Computed values

HfZr2SiO8 (I-42m) was studied in DFT-PBEsol, where its volume per atom equals 10.6 A^3/atom.
Within r²SCAN+D4, LuSeH (P-6m2, no. 187) is found to have a volume per atom of 15.3 A^3/atom.
LuCo4Ga (F-43m) was studied in DFT-HSE06, where its volume per atom equals 14.7 A^3/atom.
Lu2AsBi (R-3m, no. 166) (under biaxial strain of +1.2% in the (0001) plane) was studied in DFT-HSE06, where its volume per atom equals 26.8 A^3/atom.
Pb3Si5 (Pmm2, no. 25) was studied in DFT-r2SCAN, where its volume per atom equals 26.7 A^3/atom.
Within DFT-PBEsol, BaSrZnGe (Amm2) is found to have a volume per atom of 31.0 A^3/atom.
CoPtF6 (R-3, no. 148) (under an applied pressure of 3 GPa) was studied in r²SCAN+rVV10, where its volume per atom equals 11.3 A^3/atom. In the lab, CoPtF6 (R-3) at ambient pressure shows a volume of 12.46 Å³/atom (diffraction).
ordered Ga0.25Al0.75N (R3m, no. 160) (under biaxial strain of +2% in the (0001) plane) was studied in BEEF-vdW, where its volume per atom equals 11.3 A^3/atom.
Within MACE-MPA-0 (machine-learned potential), Mo8Pd (I4/mmm) is found to have a volume per atom of 15.7 A^3/atom.
Within DFT-PBEsol, TiCuSi2 (P4/nmm, no. 129) is found to have a volume per atom of 13.4 A^3/atom.
Within DFT-PBEsol, PdNiCuSn (I-4m2, no. 119) is found to have a volume per atom of 14.0 A^3/atom.
Within DFT (LDA), Al2AsSbO8 (Cmmm, no. 65) is found to have a volume per atom of 9.4 A^3/atom.
Within PET-OMat-S+D3(BJ) (machine-learned potential), K2HgBrCl3 (Cm) is found to have a volume per atom of 29.3 A^3/atom.
Within LAK, CsK2Br3 (Immm, no. 71) (under an applied pressure of 6 GPa) is found to have a volume per atom of 32.3 A^3/atom.
Within HISS, Pt2CuAl (Fm-3m) is found to have a volume per atom of 13.7 A^3/atom.
Zr4O2SbS (P-6m2) was studied in DFT-HSE06, where its volume per atom equals 15.9 A^3/atom.
Within DFT-PBEsol, Li4Ge4As3P (R3m, no. 160) is found to have a volume per atom of 19.2 A^3/atom.
Ca2IrCdC (P4/mmm, no. 123) was studied in DFT-HSE06, where its volume per atom equals 20.7 A^3/atom.
Ti2CuZn (Cmmm, no. 65) was studied in DFT-HSE06, where its volume per atom equals 15.2 A^3/atom.
Within SevenNet-0 (machine-learned potential), Li2SiTeO6 (R3, no. 146) is found to have a volume per atom of 10.2 A^3/atom.
Si2SO3 (C2, no. 5) was studied in DFT-PBEsol, where its volume per atom equals 16.7 A^3/atom.
Within PET-OMat-S (machine-learned potential), GaAlPN (P3m1, no. 156) is found to have a volume per atom of 15.9 A^3/atom.
Within rev-vdW-DF2, K2LiIrBr6 (P-3m1, no. 164) is found to have a volume per atom of 29.1 A^3/atom.
Within DFT-r2SCAN, ZrOsGa (P-62m) is found to have a volume per atom of 16.5 A^3/atom.
Cd2Pb2SeS3 (C2, no. 5) was studied in HISS, where its volume per atom equals 23.8 A^3/atom.
BaCa3CdTe5 (Cm) was studied in DFT-r2SCAN, where its volume per atom equals 34.1 A^3/atom.
Within PET-OMAD-S+D3(BJ) (machine-learned potential), Li3As (Pm-3n, no. 223) is found to have a volume per atom of 13.1 A^3/atom. Measurements on Li3As (P63/mmc) find a volume of 16.27 Å³/atom (diffraction).
Within DFT-PBEsol, In3Ga2Bi2 (C2/m) is found to have a volume per atom of 26.5 A^3/atom.
Zn2CdS2Se (P3m1, no. 156) was studied in N12, where its volume per atom equals 17.9 A^3/atom.
NbTiSi4 (C2/m, no. 12) was studied in SG4, where its volume per atom equals 14.1 A^3/atom.
RbCd5 (P6/mmm) was studied in rev-vdW-DF2, where its volume per atom equals 28.3 A^3/atom.
Within r²SCAN+D3(BJ), Hf2SnPtSe8 (P2/m, no. 10) (+1.2% strain applied along the [100] axis) is found to have a volume per atom of 24.9 A^3/atom.